Calculated properties

C₈H₄Cl₂N₂ (C2/c, monoclinic), at 1 GPa; r2SCAN+D3(BJ)-ATM; calculated minimum direct band gap 2.728 eV
Fe4CoIn5 (P4/mmm); SevenNet-l3i5 (machine-learned potential); lowest zone-center optical phonon frequency (negative if imaginary) 54.14 1/cm
Cr₃Te₄ (R-3, rhombohedral), at the lattice parameters of Mo₃Te₄; GGA-PBEsol; elastic tensor component C33 30.07 GPa; elastic tensor component C44 21.68 GPa; Hill-averaged Poisson ratio 0.204; longitudinal acoustic velocity (polycrystalline average) 2.366 km s⁻¹; aggregate shear-wave velocity VS 1.442 km s⁻¹; ΘD (elastic) 162.8 K
Cu3Au-type VPt₃, at 1.5 GPa; v2-sregTM; magnetic moment per atom 0.32 μB/atom; vs observed: VPt3 (Pm-3m) at ambient pressure: saturation moment per atom = 0.025 μB (4.2 K, high-field magnetization to 150 kOe)
Pd2Si (P63/mmc), at 20 GPa; r²SCAN; near-Fermi-level density of states (DOS, window half-width ≈ 0.2 eV) 0.373 states/eV per atom
KSrHfNbO₆ (F-43m, cubic); SOGGA11; calculated E_gap 2.66 eV
Mg₃VRh₄ (R-3m, rhombohedral); DFT-LDA; calculated E_gap 0.00 eV
In₃GaO (Pm-3m, cubic), at the lattice parameters of Y₃GaO; MACE-MPA-0 (machine-learned potential); G_VRH 8.67 GPa; Hill-averaged Young's modulus 23.91 GPa; elastic tensor component C11 59.77 GPa; elastic tensor component C12 19.34 GPa; elastic tensor component C44 4.51 GPa; Hill-averaged Poisson ratio 0.379
MnTiSb₂ (P-3m1, trigonal), at the lattice parameters of MnHfSb₂; r²SCAN; longitudinal acoustic velocity (polycrystalline average) 4.077 km s⁻¹; aggregate shear-wave velocity VS 2.466 km s⁻¹; ΘD (elastic) 283.7 K
Sr2HfSnO6 (C2/m), at 10 GPa; DD-RSH-CAM; calculated minimum direct band gap 7.848 eV
Na₂ZnSnSSe₃ (Cm, monoclinic); GGA-PBEsol (remark: doubtful: the gap is so narrow that the bands may be inverted); effective mass of electrons 0.16 mₑ
Ti4Pt5Pd (P4/mmm); GGA-PBEsol; compression modulus 221 GPa